Computed values

crystal, space group, case, method, result, experiment
Na2Li2HfO4 (sodium lithium hafnium oxide), "C2/m, no. 12", -, r2SCAN, lattice constant a 10.91 Å; unit cell dimension b 3.189 Å; length of lattice vector c 7.731 Å; mass per unit volume 4.729 g/cm3; mean nearest-neighbour (NN) spacing 2.038 Å; cell angle beta (conventional cell) 127.8 °, -
Lu2PbI2 (lutetium lead iodide), "R-3m, no. 166", "biaxial ε∥ = -2.25%, (0001) plane", r²SCAN+D3(BJ), lattice constant a 4.217 Å; length of lattice vector c 31.96 Å; mass per unit volume 8.207 g/cm3; mean nearest-neighbour (NN) spacing 3.014 Å; shortest bond length from Pb to its first coordination sphere 2.956 Å; distance from lead to the furthest atom in its first coordination sphere 2.956 Å, -
ordered ZnS0.25Se0.75, "Cm, no. 8", "biaxial ε∥ = -1.5%, (001) plane", r2SCAN, lattice constant a 12.93 Å; unit cell dimension b 3.898 Å; length of lattice vector c 6.935 Å; mass per unit volume 5.106 g/cm3; mean nearest-neighbour (NN) spacing 2.381 Å; shortest bond length from S to its first coordination sphere 2.323 Å, -
indium digermanate (In2Ge2O7), "C2/m, no. 12", 12 GPa, r2SCAN, lattice constant a 6.606 Å; unit cell dimension b 8.405 Å; length of lattice vector c 4.841 Å; mass per unit volume 6.122 g/cm3; mean nearest-neighbour (NN) spacing 1.788 Å; mean In-site bond distance (CN = 6) 2.129 Å, "In2Ge2O7 (C2/m): a = 6.647, b = 8.773, c = 4.918 Å (300 K, X-ray diffraction, on the paper's own axes)"
Rb2PtS2 (rubidium platinum sulfide), "Immm, no. 71", -, r2SCAN, lattice constant a 3.649 Å; unit cell dimension b 7.331 Å; length of lattice vector c 9.878 Å; mass per unit volume 5.406 g/cm3; mean nearest-neighbour (NN) spacing 2.783 Å, "a = 3.64, b = 7.33, c = 9.87 Å (diffraction, on the paper's own axes)"
InAu2Sb, R-3m, +0.8% uniaxial strain along [1-100], r2SCAN, lattice constant a 4.203 Å; length of lattice vector c 18.07 Å; mass per unit volume 11.44 g/cm3; mean nearest-neighbour (NN) spacing 2.846 Å; shortest bond length from Sb to its first coordination sphere 2.851 Å; distance from antimony to the furthest atom in its first coordination sphere 2.854 Å, -
Ca3SnF2 (calcium tin fluoride), "Cmcm, no. 63", -, r2SCAN, lattice constant a 8.975 Å; unit cell dimension b 11.61 Å; length of lattice vector c 5.263 Å; mass per unit volume 3.353 g/cm3; mean nearest-neighbour (NN) spacing 2.456 Å, -
intermetallic BaCa4Zn, "P4/mmm, no. 123", -, r2SCAN, lattice constant a 3.841 Å; length of lattice vector c 16.06 Å; mass per unit volume 2.545 g/cm3; mean nearest-neighbour (NN) spacing 3.533 Å; average distance from Zn to its 8 nearest neighbors 3.225 Å, -
yttrium nickel borocarbide (YNi2B2C), "I4/mmm, no. 139", -, r2SCAN, lattice constant a 3.518 Å; length of lattice vector c 10.41 Å; mass per unit volume 6.183 g/cm3; mean nearest-neighbour (NN) spacing 1.854 Å; shortest bond length from Y to its first coordination sphere 2.488 Å; distance from yttrium to the furthest atom in its first coordination sphere 2.488 Å, a = 3.52 Å (approximate)
Bi2WO6, Aea2, at 2 GPa, r2SCAN, lattice constant a 5.469 Å; unit cell dimension b 16.36 Å; length of lattice vector c 5.469 Å; mass per unit volume 9.476 g/cm3; mean nearest-neighbour (NN) spacing 1.983 Å; distance from tungsten to the furthest atom in its first coordination sphere 1.866 Å, "Bi2WO6 (Aea2): a = 5.461 Å (nanostructure, powder XRD, on the paper's own axes); Bi2WO6 (Pca21) at ambient pressure: density = 9.5 g/cm³"
intermetallic Pt3Ag2, "P-3m1, no. 164", -, r2SCAN, lattice constant a 2.769 Å; length of lattice vector c 11.97 Å; mass per unit volume 16.73 g/cm3; mean nearest-neighbour (NN) spacing 2.769 Å, -
BeCN2, "I-4m2, no. 119", -2% axial strain in the [001] direction, r2SCAN, lattice constant a 2.995 Å; length of lattice vector c 8.416 Å; mass per unit volume 2.158 g/cm3; mean nearest-neighbour (NN) spacing 1.350 Å; shortest bond length from C to its first coordination sphere 1.220 Å; distance from carbon to the furthest atom in its first coordination sphere 1.220 Å, -
SrLaO4 (strontium lanthanum oxide), "Cm, no. 8", -, r2SCAN, lattice constant a 6.994 Å; unit cell dimension b 4.094 Å; length of lattice vector c 6.813 Å; mass per unit volume 4.982 g/cm3; mean nearest-neighbour (NN) spacing 2.019 Å; cell angle beta (conventional cell) 96.84 °, -
Mo2IrSi3, P4/mmm, +1% biaxial strain in the (110) plane, r2SCAN, lattice constant a 2.998 Å; length of lattice vector c 9.105 Å; mass per unit volume 9.505 g/cm3; mean nearest-neighbour (NN) spacing 2.575 Å; shortest bond length from Ir to its first coordination sphere 2.613 Å; distance from iridium to the furthest atom in its first coordination sphere 2.648 Å, -
CaAgSeCl, "R-3m, no. 166", "biaxial ε∥ = -1.5%, (0001) plane", HSE06+D3, lattice constant a 4.208 Å; length of lattice vector c 38.35 Å; mass per unit volume 4.444 g/cm3; mean nearest-neighbour (NN) spacing 2.731 Å; shortest bond length from Se to its first coordination sphere 2.698 Å; distance from selenium to the furthest atom in its first coordination sphere 2.942 Å, -
ordered Cd0.75Zn0.25Se, "R3m, no. 160", -, HSE06, lattice constant a 4.260 Å; length of lattice vector c 41.99 Å; mass per unit volume 5.423 g/cm3; mean nearest-neighbour (NN) spacing 2.585 Å; shortest bond length from Se to its first coordination sphere 2.465 Å; distance from selenium to the furthest atom in its first coordination sphere 2.658 Å, -
ordered Cd0.5Zn0.5S0.5Se0.5, "P3m1, no. 156", "biaxial ε∥ = -2.4%, (0001) plane", HSE06, lattice constant a 3.995 Å; length of lattice vector c 20.48 Å; mass per unit volume 5.085 g/cm3; mean nearest-neighbour (NN) spacing 2.435 Å; shortest bond length from Cd to its first coordination sphere 2.505 Å; distance from cadmium to the furthest atom in its first coordination sphere 2.642 Å, -
CsTlCu2Cl4, I222, -, r2SCAN, lattice constant a 7.518 Å; unit cell dimension b 8.020 Å; length of lattice vector c 8.138 Å; mass per unit volume 4.103 g/cm3; mean nearest-neighbour (NN) spacing 2.411 Å; avg. NN distance (Cl) 2.118 Å, -
intermetallic MgZr3, "Pmmn, no. 59", -, r2SCAN, lattice constant a 5.181 Å; unit cell dimension b 6.270 Å; length of lattice vector c 5.595 Å; mass per unit volume 5.445 g/cm3; mean nearest-neighbour (NN) spacing 3.123 Å, -
intermetallic RuSn, "Pm-3m, no. 221", -, r2SCAN, lattice constant a 3.211 Å; mass per unit volume 11.02 g/cm3; mean nearest-neighbour (NN) spacing 2.781 Å; average distance from Sn to its 8 nearest neighbors 2.781 Å, -
rock-salt CrN, Fm-3m, -, r2SCAN, lattice constant a 4.184 Å; mass per unit volume 5.986 g/cm3; mean nearest-neighbour (NN) spacing 2.092 Å; average distance from Cr to its 6 nearest neighbors 2.092 Å, "a = 4.14 Å (cubic B1 rocksalt, paramagnetic, 300 K), density = 6.12 g/cm³ (fcc)"
In2AlN3 (indium aluminum nitride), "P-3m1, no. 164", 9 GPa, r2SCAN, lattice constant a 3.109 Å; length of lattice vector c 7.710 Å; mass per unit volume 7.686 g/cm3; mean nearest-neighbour (NN) spacing 2.175 Å; shortest bond length from In to its first coordination sphere 2.255 Å; distance from indium to the furthest atom in its first coordination sphere 2.282 Å, -
intermetallic MoNi3Al2, "P4/mmm, no. 123", -, PBEsol, lattice constant a 2.726 Å; length of lattice vector c 9.705 Å; mass per unit volume 7.507 g/cm3; mean nearest-neighbour (NN) spacing 2.490 Å; average distance from Ni to its 13 nearest neighbors 2.625 Å, -
PbCdSn2Te4, P2/m, -, r2SCAN, lattice constant a 7.732 Å; unit cell dimension b 4.496 Å; length of lattice vector c 7.787 Å; mass per unit volume 6.948 g/cm3; mean nearest-neighbour (NN) spacing 3.142 Å; cell angle beta (conventional cell) 109.5 °, -